DFT results

YRhO$_{3}$ [No. 62] was studied in r2SCAN+rVV10, where its volume equals 11.3 Å3/atom. Si$_{2}$P$_{2}$H$_{7}$ [No. 2] was studied in r2SCAN meta-GGA, where its volume equals 15.6 Å3/atom. Within r2SCAN meta-GGA, Ba12V4O19 [C2/m] is found to have a volume of 17.9 Å3/atom. CsDyRu4Ge2As2 [P4/mmm] was studied in r2SCAN meta-GGA, where its volume equals 21.3 Å3/atom. Within r2SCAN meta-GGA, Gd2V2O2Se3 [P3m1] is found to have a volume of 18.3 Å3/atom. Within r2SCAN meta-GGA, AgCd2AlS4 [I-42m] is found to have a volume of 23.3 Å3/atom. In$_{2}$Ti$_{10}$N$_{9}$ [No. 166] was studied in r2SCAN meta-GGA, where its volume equals 11.0 Å3/atom. Bi$_{3}$B$_{4}$Br$_{5}$ [No. 1] was studied in r2SCAN+rVV10, where its volume equals 26.7 Å3/atom. K$_{2}$Pt$_{2}$In [No. 164] was studied in r2SCAN+rVV10, where its volume equals 36.5 Å3/atom. Within r2SCAN meta-GGA, tetragonal Mo$_{5}$Si$_{3}$ is found to have a volume of 14.2 Å3/atom. In the lab, Mo5Si3 (I4/mcm) shows a volume of 14.17 Å³/atom (diffraction). Within r2SCAN+rVV10, InAlSb$_{2}$ [No. 122] is found to have a volume of 31.7 Å3/atom. AlIrV$_{2}$O$_{8}$ [No. 35] was studied in r2SCAN+U, where its volume equals 9.7 Å3/atom. Within DFT (PBEsol), VCrP [No. 189] is found to have a volume of 11.6 Å3/atom. Within rev-vdW-DF2, Ge$_{3}$As$_{2}$Te$_{6}$ [No. 160] is found to have a volume of 27.8 Å3/atom. Within r2SCAN+rVV10, Al$_{2}$(TeO$_{3}$)$_{3}$ [No. 176] is found to have a volume of 13.9 Å3/atom. Within r2SCAN meta-GGA, Sr$_{2}$CrWO$_{6}$ double perovskite [No. 87] is found to have a volume of 12.0 Å3/atom. PbHf$_{4}$Zr$_{3}$O$_{16}$ [No. 1] was studied in r2SCAN meta-GGA, where its volume equals 11.4 Å3/atom. Mg$_{17}$Zn$_{12}$ [No. 217] was studied in r2SCAN meta-GGA, where its volume equals 18.2 Å3/atom. W$_{2}$As$_{3}$ [No. 12] was studied in r2SCAN meta-GGA, where its volume equals 17.5 Å3/atom. Na2GaF5 [Cmcm] was studied in r2SCAN meta-GGA, where its volume equals 14.3 Å3/atom. Within r2SCAN+rVV10, ScGaS$_{3}$ [No. 158] is found to have a volume of 21.9 Å3/atom. AcRuGe [P4/nmm] was studied in r2SCAN meta-GGA, where its volume equals 24.0 Å3/atom. Within HSEsol, Cd$_{11}$Zn$_{4}$InNTe$_{15}$ [No. 8] (spin-paired calculation) is found to have a volume of 30.8 Å3/atom. K$_{2}$ZnSnO$_{3}$ [No. 198] was studied in r2SCAN meta-GGA, where its volume equals 21.0 Å3/atom.